Computed values

DFT (PBEsol) predicts that tetragonal Zr8CoPd6Au2Pb8 (P-42m, no. 111) (remark: the magnetic order is undecided) has a largest atomic moment of 0.92 μB, a magnetisation of 0.02 T, a size of the spin polarisation at Fermi level of 38 % and a lead of parallel spins over the best other order of 2 meV per magnetic atom.
r²SCAN+U gives rhombohedral Mn2O3 (R-3, no. 148) a volume of 10.0 Å³ per atom. Experiment gives Mn2O3 (R-3) a volume of 9.87 Å³/atom (diffraction).